According to GGA-PBE, titania (101̄1) [P3₁21, #152] (slab thickness = 7.8 Å) has a CBM depth below vacuum of 4.5 eV. In experiments on TiO2 (phase not stated), the electron affinity is 3.9 eV. At the HSE06@PBE level, the (001) surface of AgReO4 [I41/a] (8.5 Å film) shows a CBM depth below vacuum of 4.8 eV. According to GGA-PBE, Ga₂InPSb₂ (112̄0) [P3m1, #156] (slab thickness = 4.3 Å) has a CBM depth below vacuum of 3.8 eV. At the r²SCAN level, the (11-20) surface of Al4P3Sb [R3m] (9.9 Å film) shows a CBM depth below vacuum of 4.6 eV. At the GGA-PBEsol level, the (010) surface of HfTiO4 [Pc] (10.0 Å film) shows a CBM depth below vacuum of 4.5 eV. At the r²SCAN level, a sheet of orthorhombic tin(II) sulfide [Pnma, #62] (5-layer stack) shows a CBM depth below vacuum of 3.4 eV. When SnS (Pnma) is measured, the electron affinity is 3.65 eV (single crystal, 300 K, XPS and IPES). According to GGA-PBEsol, a sheet of Sn₃GeS₂Se₆ (remark: doubtful) has a CBM depth below vacuum of 5.4 eV. At the PBE+D3(BJ) level, SnSiO₄ (010) [Cmmm, #65] (slab thickness = 6.5 Å) shows a CBM depth below vacuum of 5.9 eV. According to GGA-PBEsol, a sheet of W₃S₅Te [Cm, #8] (layer count 1) (remark: doubtful) has a CBM depth below vacuum of 3.4 eV. At the PBE0@PBE level, hafnium dioxide (100) [P4₂/nmc, #137] (slab thickness = 5.4 Å) shows a CBM depth below vacuum of 1.4 eV. Experimentally, HfO2 (phase not stated) has an electron affinity of 2.5 eV. At the PBE+rVV10L level, a sheet of PtSSe [P21/m] (1 layer) shows a CBM depth below vacuum of 4.4 eV. According to GGA-PBE, gallium(III) phosphide (110) (slab thickness = 13.5 Å) has a CBM depth below vacuum of 4.3 eV. When it is measured, the electron affinity is 3.74 eV ((110) face, photoemission ionisation energy less the band gap). At the vdW-DF-cx level, Cd₅S₃Se₂ (010) [Cm, #8] (slab thickness = 4.3 Å) shows a CBM depth below vacuum of 3.6 eV. According to GGA-PBEsol, GaIn₄As₅ (100) [Imm2, #44] (slab thickness = 6.5 Å) has a CBM depth below vacuum of 4.4 eV. According to PBEsol+D3(BJ), strontium nitride iodide (112̄0) [R3̄m, #166] (slab thickness = 7.9 Å) has a CBM depth below vacuum of 1.2 eV. At the GGA-PBE level, Al₃N₂As (100) [Imm2, #44] (slab thickness = 6.6 Å) shows a CBM depth below vacuum of 3.5 eV. According to HSE06@PBE, a sheet of Ga₂TeSe [P6₃mc, #186] (4-layer stack) (remark: doubtful) has a CBM depth below vacuum of 3.6 eV. At the WC level, rocksalt barium monoxide (001) (slab thickness = 11.0 Å) shows a CBM depth below vacuum of 0.3 eV. Experiment gives BaO (Fm-3m) an electron affinity of 1 eV (single crystal, approximate value, optical). According to r²SCAN+D3(BJ), a sheet of Sb₄Se₃Te₃ [Pm, #6] (layer count 1) has a CBM depth below vacuum of 4.1 eV. According to HSE, Li₂ClBr (112̄0) [P3m1, #156] (slab thickness = 4.0 Å) has a CBM depth below vacuum of 1.7 eV. According to HSE06@PBE, a sheet of Sb₂AsPO₈ (remark: doubtful) has a CBM depth below vacuum of 2.4 eV. At the GGA-PBEsol level, the (11-20) surface of AlBNAs [R3m] (9.8 Å film) shows a CBM depth below vacuum of 4.1 eV. According to GGA-PBEsol, hexagonal zinc telluride (101̄0) [P6₃mc, #186] (slab thickness = 11.1 Å) has a CBM depth below vacuum of 3.5 eV. In experiments on ZnTe (zincblende, F-43m), the electron affinity is 3.53 eV (300 K). At the PBE+D3 level, a sheet of zinc(II) selenide [P4/nmm, #129] (layer count 1) shows a CBM depth below vacuum of 3.5 eV. As measured, ZnSe (cubic, F-43m) has an electron affinity of 4.09 eV.